Simulation summary

Experimentally, VAu2 (Cmcm) has a = 8.482, b = 4.81, c = 4.684 Å (diffraction, on the paper's own axes). Within PBEsol, VAu2 (Cmcm) (-0.5% biaxial strain in the (001) plane) is found to have an a-axis lattice constant of 8.375 Å, a unit-cell parameter b of 4.755 Å, a c-axis length of 4.787 Å, a calculated density of 15.50 g/cm³, a mean nearest-neighbor separation of 2.730 Å and a shortest V–X distance (X in the first shell) of 2.730 Å. Within LDA, Sr2TiPbO6 (R-3) (remark: doubtful) is found to have a direction-averaged hole mass mh (harmonic mean) of 1.092 mₑ. Cu₂HgSnTe₄ (#82) was studied in PET-MAD-S 1.6 (machine-learned potential), where its C44 equals 25.06 GPa, its Poisson's ratio from the Hill-averaged bulk and shear moduli equals 0.337, its longitudinal wave velocity of the polycrystalline aggregate equals 3.264 km s⁻¹, its transverse sound velocity vt of the polycrystalline aggregate equals 1.617 km s⁻¹ and its Debye characteristic temperature from elastic data equals 173.2 K. Within RPA@r2SCAN, AuNi₈CuSn₂ (#156) is found to have a formation enthalpy of -0.04 eV atom⁻¹. Within PET-OMat-S (machine-learned potential), CrFe₂Al (#123) is found to have a softest optical mode frequency at q = 0 (negative if unstable) of 203.6 1/cm. NaHg2GaS4 (I-42m) (+0.75% biaxial strain in the (001) plane) was studied in HSE06, where its average electron effective mass equals 0.16 mₑ. Within BEEF-vdW, TaMnNi₂ (#139) is found to have a magnetic moment of 0.62 Bohr magnetons per atom. Zr₄NiGa (#124) was studied in PET-OMat-S (machine-learned potential), where its formation enthalpy equals -0.38 eV atom⁻¹.